crystal & symmetry & system & method & remark & result & measured \\
\hline
Ag2Cu2InSn intermetallic & I4mm & - & PBEsol & - & minimum optical phonon frequency ω_min at the Γ point (imaginary modes negative) 64.83 cm⁻¹ & - \\
BaAgP (barium silver phosphide) & P-6m2 & -3% uniaxial strain along [0001] & M06 & - & theoretical electronic band gap 1.40 eV & - \\
W5Mo4 intermetallic & I4/mmm & -3% biaxial strain in the (100) plane, other dimensions held & HSE06 & - & density of states within about 0.2 eV of the Fermi energy 0.377 states/eV per atom; elastic strain energy 71.47 meV atom⁻¹; average in-plane stress (tensile positive) -25.99 GPa & - \\
MnCo2Pt & P4/mmm & - & SevenNet-l3i5 (machine-learned potential) & - & formation energy per atom -0.11 eV/atom & - \\
Li5Ni & P-62m & - & PBEsol & without LO-TO splitting & ω_max(Γ) 436 cm⁻¹ & - \\
RbCa2TaO5 (rubidium calcium tantalum oxide) & Immm & - & HSE06 & - & formation energy per atom -2.84 eV/atom & - \\
RbAuO2 (rubidium gold oxide) & Cmcm & - & PBEsol+D3(BJ) & doubtful: it relaxed to a cell whose proportions differ from the given one's by over 8% & cell volume per atom 19.9 Å³ per atom & volume 20.89 Å³/atom (diffraction) \\
Li2MgSnS4 (lithium magnesium tin sulfide) & P2/m & - & r²SCAN & - & cell volume per atom 18.0 Å³ per atom & - \\
In2NaSbTe2 & I-4m2 & - & r²SCAN & - & theoretical minimum direct band gap 0.654 eV & - \\
TaW3V4Ge4 & I4mm & - & r²SCAN & doubtful: the cell and its end members may not have kept one structure & enthalpy of mixing ΔH_mix from the P4/nmm end members TaVGe and WVGe 0.018 meV atom⁻¹ & - \\
MnFeZnAl3 intermetallic & I4/mmm & - & PET-OMat-S (machine-learned potential) & doubtful: it relaxed to a cell whose proportions differ from the given one's by over 8%; without LO-TO splitting & ω_max(Γ) 369 cm⁻¹ & - \\
pyrite-type germanium(IV) oxide & - & - & HSE06 & - & cell volume per atom 8.5 Å³ per atom & GeO2 (P42/mnm): volume 9.26 Å³/atom (diffraction) \\
indium orthovanadate (InVO4) & I41/a & on the lattice of ScVO4 & r²SCAN & doubtful: two programs disagree under PBEsol; without LO-TO splitting & ω_max(Γ) 860 cm⁻¹ & unstrained InVO4 (Cmcm): highest zone-centre phonon 918 cm⁻¹ (Raman) \\
MgK2GeTe4 & I-42m & - & HSE06 & without LO-TO splitting & ω_max(Γ) 268 cm⁻¹ & - \\
sinoite (disilicon dinitride oxide) & - & +0.8% biaxial strain in the (100) plane & r²SCAN+D3(BJ)-ATM & - & elastic strain energy 1.378 meV atom⁻¹; average in-plane stress (tensile positive) 2.345 GPa & - \\
Sr2MgAl intermetallic & P4mm & - & r²SCAN & - & cell volume per atom 34.9 Å³ per atom & - \\
RhCuTe4 & P2/m & at 2 GPa & MACE-MPA-0 (machine-learned potential) & without LO-TO splitting & ω_max(Γ) 204 cm⁻¹ & - \\
Be2CdZnO4 & P3m1 & - & AM05 & - & directional harmonic mean hole mass ⟨1/mh*⟩⁻¹ 0.820 m_e & - \\
Cs2ThBr2I4 & C2/m & - & PET-MAD-S 1.6 (machine-learned potential) & - & formation energy per atom -1.97 eV/atom & - \\
LaRu2Al2 intermetallic & I4/mmm & - & r²SCAN+SOC & - & density of states within about 0.2 eV of the Fermi energy 0.523 states/eV per atom & - \\
Al2Ga4BSb7 & R3m & - & PBEsol & - & cell volume per atom 27.2 Å³ per atom & - \\
YAg2Zn2 intermetallic & I4/mmm & +1.2% biaxial strain in the (110) plane & HSEsol & - & density of states within about 0.2 eV of the Fermi energy 0.441 states/eV per atom; elastic strain energy 2.803 meV atom⁻¹; average in-plane stress (tensile positive) 1.849 GPa & - \\
TiAg2In intermetallic & P4mm & - & MS1 & - & cell volume per atom 18.0 Å³ per atom & - \\
ordered Na2Al0.5In0.5I3 & C2/m & - & r²SCAN+SOC & doubtful & CBM effective mass 0.33 m_e & - \\